Computed values

Sc2InN3 (space group P-3m1), (10-10) surface, 8.4 Å film by PBE -> computed smallest direct gap 0.305 eV
rhombohedral CuHFCl (space group R3m, rhombohedral) by HSE06 -> computed smallest direct gap 2.939 eV
orthorhombic Sc2GaN3 (100) (space group Cmc21, orthorhombic), 10.7 Å film by r2SCAN -> computed smallest direct gap 1.391 eV
monoclinic WMoS4 (space group C2/m, monoclinic), isolated sheet, 1 layer by PBE -> computed smallest direct gap 1.807 eV; vs measured: bulk Mo0.5W0.5S2 (alloy, 2H, P63/mmc): smallest direct gap = 1.94 eV (80 K, reflectance spectroscopy)
monoclinic Bi2Sb2SeSTe4 (space group Cm, monoclinic) by PBE0@PBE -> computed smallest direct gap 1.042 eV
wurtzite magnesium telluride (10-10) (space group P63mc, hexagonal), 4.0 Å film by HSE06@PBE -> computed smallest direct gap 3.599 eV; vs measured: bulk MgTe (β, wurtzite, P63mc): band gap = 3.49 eV (direct)
cubic barium yttrium tantalate (110) (space group Fm-3m, cubic), 8.9 Å film by PBE0@PBE -> computed smallest direct gap 4.447 eV; vs measured: bulk Ba2YTaO6 (Fm-3m): band gap = 4.6 eV (powder, diffuse reflectance)
orthorhombic MoSSe (space group Pnma, orthorhombic), isolated sheet, 1 layer by HSE06@PBE -> computed smallest direct gap 2.059 eV
LaSiGeTaO8 (space group I-4m2) by PBE -> computed smallest direct gap 3.316 eV
CdI2-type hafnium disulfide, isolated sheet, 2 layers by PBE0@PBE -> computed smallest direct gap 3.744 eV
rhombohedral LaYGeI2 (space group R3m, rhombohedral), isolated sheet, 2 layers by PBE+D3(BJ) (remark: doubtful: the gap is so narrow that the bands may be crossed or inverted) -> computed smallest direct gap 0.253 eV
rhombohedral InAlCTe (11-20) (space group R3m, rhombohedral), 5.8 Å film by HSE06@PBE -> computed smallest direct gap 1.128 eV
HfSSe (space group P3m1) by PBE -> computed smallest direct gap 1.501 eV
orthorhombic Hg2GeO4 (space group Fddd, orthorhombic), isolated sheet, 1 layer by HSE06@PBE -> computed smallest direct gap 4.347 eV
alpha-tin monoxide, isolated sheet, 1 layer by BLYP -> computed smallest direct gap 3.189 eV; vs measured: bulk SnO (P4/nmm): smallest direct gap = 2.5 eV
orthorhombic HfSiTe4 (110) (space group Cmc21, orthorhombic), 3.8 Å film by HSE06 -> computed smallest direct gap 2.206 eV
KAlMo2O8 (space group P-3m1) by PBE -> computed smallest direct gap 3.891 eV
wurtzite tin carbide (10-10) (space group P63mc, hexagonal), 15.4 Å film, hydrogen-capped by PW91 -> computed smallest direct gap 1.733 eV
rhombohedral Be2PI (space group R3m, rhombohedral), isolated sheet, 1 layer by PBE+D3(BJ) -> computed smallest direct gap 2.515 eV
ZrOS (space group P213), (001) surface, 5.6 Å film by HSE06@PBE -> computed smallest direct gap 3.713 eV
TiGeO4 (space group Cmmm), (010) surface, 9.6 Å film by PW91 -> computed smallest direct gap 0.777 eV
In2SeS (space group R3m), sheet, 2 layers by r2SCAN+D3(BJ) -> computed smallest direct gap 1.589 eV
orthorhombic InAlP2 (010) (space group Pmc21, orthorhombic), 20.8 Å film by PBE -> computed smallest direct gap 1.716 eV; vs measured: Al0.5In0.5P (alloy, F-43m): smallest direct gap = 2.69 eV (film, 5 K)
BeCd4Se2Te3 (space group Cm), (010) surface, 6.5 Å film by PBEsol -> computed smallest direct gap 1.661 eV